Computed values

| crystal | space group | system | measured | functional | remark | result |
|---|---|---|---|---|---|---|
| Sc3Zn2Ga | P4/mmm | - | - | PBEsol | - | resistivity times mean free path, ρλ (in the basal plane) 13.67 10⁻¹⁶ Ω m²; resistivity times mean free path, ρλ (along c) 17.67 10⁻¹⁶ Ω m²; Poisson's ratio (Hill average) 0.269; longitudinal speed of sound in a polycrystal 5.331 km/s; transverse speed of sound in a polycrystal 2.997 km/s; elastic Debye temperature 378.7 K |
| Al3As2Sb | Imm2, No. 44 | biaxial ε_∥ = +1.5%, (010) plane | - | r2SCAN | - | longest distance from Sb to its first shell of neighbours 2.670 Å; strain normal to the (010) plane -0.811 % |
| In2AlP2As | I-4m2 | - | - | PBEsol | doubtful | mean electronic relative permittivity 11.22; long-wavelength refractive index (mean over directions) 3.350 |
| YSc3Cu4 | P4/mmm | - | - | r2SCAN | - | formation energy -0.3 eV/atom |
| Zn2Mg2La | C2/m, No. 12 | - | - | PBEsol | - | calculated band gap 0.0 eV |
| Ti2LaKO6 | Imm2, No. 44 | - | - | r2SCAN | - | volume 12 Å³/atom |
| GaAuTe2 | I-42d, No. 122 | - | - | PET-MAD-S 1.6 (machine-learned potential) | without LO-TO splitting | highest zone-center phonon frequency 197 cm-1 |
| AlCuIrHf | F-43m, No. 216 | - | - | PBEsol | - | phonon-limited resistivity at 300 K 65 μΩ cm |
| MgZn3S2Se2 | R3m | +1% uniaxial strain along [0001] | - | evGW0@r²SCAN | - | calculated smallest direct gap 3.034 eV |
| GaInN2 | R3m, No. 160 | +2% (0001) biaxial strain, out-of-plane dimension fixed | In0.5Ga0.5N (alloy, wurtzite, P63mc): band gap 1.75 eV (film, 295 K, optical absorption) | optB86b-vdW | doubtful: the gap is so narrow that the bands may be crossed or inverted | calculated band gap 0.1 eV |
| Pt2MoW | Cmmm, No. 65 | - | - | RPA@r²SCAN | - | formation energy -0.3 eV/atom |
| NbHfSi2C4 | P3m1, No. 156 | biaxial ε_∥ = -0.75%, (0001) plane | - | optB88-vdW | - | calculated band gap 0.0 eV |
| Au9V2Nb | P-3m1, No. 164 | - | - | PET-OMat-S (machine-learned potential) | - | elastic Debye temperature 126.3 K |
| InAgTiMg | P4mm, No. 99 | - | - | HSE06 | - | formation energy -0.1 eV/atom |
| Ti4Pt4SnSi3 | P-43m | - | - | LDA | - | volume 17 Å³/atom |
| alpha-Ti | - | biaxial ε_∥ = -2.4%, (10-10) plane | - | PET-MAD-S 1.6 (machine-learned potential) | - | lowest optical phonon at the zone centre (negative if imaginary) 115.0 cm⁻¹ |